In₃Ga₂AlP₆ in Cm (-1% axial strain in the [100] direction) was studied in PBE0@PBE, where its calculated lowest direct band-gap energy E_dir equals 2.359 eV.

cubic Laves phase YCo2 in Fd-3m was studied in CHGNet 0.3.0 (machine-learned potential), where its wavenumber of the lowest-lying optical phonon at the Brillouin zone centre (negative if imaginary) equals 62.64 cm^-1.

Within DFT (PBE), a sheet of Sn3PbO4 (+1.6% uniaxial strain in its plane, at right angles to a shortest lattice vector) (remark: doubtful) is found to have a conduction band minimum below the vacuum level of 2.53 eV.

Within DFT (PBE), ordered Mg₀.₅Hg₀.₅Se in R3m (under biaxial strain of +1.6% in the (0001) plane) is found to have a strain component in the direction normal to (0001) of -1.305 %.

NbPt₂ in Immm was studied in MACE-MPA-0 (machine-learned potential) (remark: without LO-TO splitting), where its highest phonon wavenumber at q = 0 (without LO–TO splitting) equals 177 cm^-1.

β-Sn₃N₄ was studied in PET-OMAD-S (machine-learned potential) (remark: without LO-TO splitting), where its highest phonon wavenumber at q = 0 (without LO–TO splitting) equals 755 cm^-1.

Within DFT (PBEsol), Pb2HfTiO6 in P4mm is found to have a harmonic average of the effective mass of holes over crystal directions of 0.507 m_0.

Tl8SeS4Te3 in Cmm2 was studied in DFT (PBEsol), where its ΔEf equals -0.18 eV per atom.

TaC in R-3m was studied in DFT (PBEsol), where its average volume per atom equals 13.4 Å^3/atom. Experimentally, TaC (Fm-3m) has a volume of 11.04 Å³/atom (diffraction).

Within DFT (PBEsol), ZrMo3N4 in C2/m is found to have an average volume per atom of 10.4 Å^3/atom.

Within PET-OMat-S (machine-learned potential), ZrTaAlC in P-3m1 is found to have a second-order elastic constant C44 of 106.7 GPa.

Within SevenNet-0 (machine-learned potential), Zr₂NSe in R-3m is found to have a G_VRH of 61.92 GPa, a Young's modulus (Voigt–Reuss–Hill average) of 163.9 GPa, a second-order elastic constant C11 of 223.4 GPa, a second-order elastic constant C12 of 87.43 GPa, a second-order elastic constant C13 of 126.7 GPa and a second-order elastic constant C33 of 301.7 GPa.